compound, space group, case, method, remark, result, experimental value
Cu7Sn intermetallic, Fm-3m, "neutral point defect Cu_Sn, simulation box of 32 atoms", PBEsol, -, electronic DOS in a window of about ±0.4 eV centered on the Fermi energy 0.297 states/eV per atom, -
GaI2, C2, "neutral Ga vacancy (4-fold site), 48-atom cell", r2SCAN, -, total magnetization of the cell 1 Bohr magnetons; highest spin moment of any atom 0.298 Bohr magnetons, -
Co6LiZnGa4 intermetallic, I4/mmm, -, SevenNet-0 (machine-learned potential), -, volume per atom 12 Å³/atom, -
YCuMoWO8, P1, -, r2SCAN, -, ΔEf -2.4 eV atom⁻¹, -
titanium tantalum carbide Ti4TaC4, I4/m, "neutral point defect C_i, supercell size: 36 atoms, reference: pure elements", r2SCAN, -, formation energy E_f -2.6 eV, -
Mg4TiPt5 intermetallic, P4/mmm, "(110)-oriented surface, 8.3 Å thick layer", v2-sregTM, -, electronic DOS in a window of about ±0.2 eV centered on the Fermi energy 0.465 states/eV per atom, -
ordered Cd0.2Hg0.8S0.2Se0.8(010), Imm2, 8.6 Å thick layer, r2SCAN, -, ionization potential (IP) 5.6 eV, -
MnPd3Au2Ni6 intermetallic, Pmm2, -, BEEF-vdW, -, electronic DOS in a window of about ±0.4 eV centered on the Fermi energy 1.332 states/eV per atom; spin polarisation of the electronic states near the Fermi level -46.36 %; highest spin moment of any atom 3.421 Bohr magnetons, -
Sr4Cu2Al3, C2/m, -, LDA, -, volume per atom 26 Å³/atom, -
Y2Si2O7, P2_1/m, "point defect W_Y, 1/8 substitution", optB88-vdW, doubtful: it includes the strain energy of another functional's geometry, substitution energy 8.4 eV, -
silver indium titanium sulfide AgInTiS3, Cmcm, -, r2SCAN+D3(BJ)-ATM, -, ΔEf -1.0 eV atom⁻¹, -
monoclinic ZrO2, P2_1/c, "point defect Mo_Zr, 1/8 substitution", GW (G0W0 from r2SCAN), doubtful, calculated widest band gap in the vicinity of the Fermi level 2.804 eV, undoped ZrO2 (P21/c): band gap = 5.5 eV
CdHgSSe, Pmn21, -, BEEF-vdW, doubtful: it includes the strain energy of another functional's geometry, ΔEf -0.3 eV atom⁻¹, -
Sr2Ag3Zn intermetallic, Fmmm, -, r2SCAN, -, electronic DOS in a window of about ±0.4 eV centered on the Fermi energy 0.495 states/eV per atom, -
TaZn7, Fm-3m, "neutral O interstitial, 32-atom cell, Ta-rich", r2SCAN, doubtful, formation energy E_f 0.0 eV, -
Mg3IrCu2, P-3m1, "(10-10) surface, 11.4 Å film", r2SCAN, -, electronic DOS in a window of about ±0.2 eV centered on the Fermi energy 0.345 states/eV per atom, -